Experiment gives Tl3AsO4 (P63) a = 8.526, c = 5.238 Å (single crystal, 298 K, single-crystal X-ray diffraction).
Q: What does PBEsol give for Tl3AsO4 [P6_3]?
A: The lattice constant a is 8.664 Å, the lattice constant c is 5.175 Å, the density is 7.424 g/cm³ and the mean distance to the nearest neighbour is 2.011 Å.